How well do first-principles methods describe EuCoGe3 (I4mm)?

Lattice constant c. In the lab it is 9.885 Å (BaNiSn3-type tetragonal, single crystal, x-ray diffraction) and 9.953 Å (BaNiSn3 type). Calculations give 9.771 Å with GGA-PBEsol.

Bulk modulus. In the lab it is 75.6 GPa (BaNiSn3-type tetragonal, 300 K, synchrotron powder XRD). Calculations give 95 GPa with r²SCAN.

Lattice constant a. In the lab it is 4.319 Å (BaNiSn3-type tetragonal, single crystal, x-ray diffraction). Calculations give 4.242 Å with GGA-PBEsol.